How well do first-principles methods describe KLu3F10 (P63mc)?

Volume. Calculations give 13.03 Å³/atom with r2SCAN. Experiment gives 13.16 Å³/atom (293 K, diffraction).